DFT results

1. Rh2Ga2Ge in P-3m1, fixed Co2Ga2Ge cell: SevenNet-0 (machine-learned potential) lowest zone-center optical phonon frequency (negative if imaginary) 131.6 cm^-1
2. magnesium orthogermanate in Fd-3m, -3% axial strain in the [001] direction: r2SCAN calculated band gap 4.2 eV [experiment: Mg2GeO4 (spinel, Fd-3m): optical gap = 5.1 eV (film, spectroscopic ellipsometry)]
3. Hg2Zn3S2Te3 in R3m: PET-OMAD-S (machine-learned potential) volume 27 Å3/atom
4. NbRhCoNi3 in R3m: PET-OMat-S (machine-learned potential) (remark: not the ground state) volume 12 Å3/atom
5. lutetium niobate in P4/nbm: PBEsol highest phonon frequency at q = 0 for the cell used in the calculation 770.1 cm^-1
6. Ti2FeIr2PtAl2 in P-4m2: LDA magnetic moment per atom 0.0 μ_B/atom
7. InAl2P3 in I-4m2, under biaxial strain of -1% in the (001) plane: PBEsol on HSE06 bands + spin-orbit coupling spherically averaged electron mobility μn (300 K) 416.0 cm2/V·s, average electron mobility μe parallel to the strain plane at room temperature 353.1 cm2/V·s, μn (300 K, normal to strain plane) 541.6 cm2/V·s, hole mobility μh at room temperature (averaged over directions) 189.0 cm2/V·s, mean μp within the strained plane at room temperature 194.8 cm2/V·s, hole mobility perpendicular to the strained plane at room temperature 177.4 cm2/V·s
8. y-yttrium pyrosilicate: r2SCAN+D3(BJ)-ATM volume 13 Å3/atom [experiment: volume = 12.79 Å³/atom (diffraction)]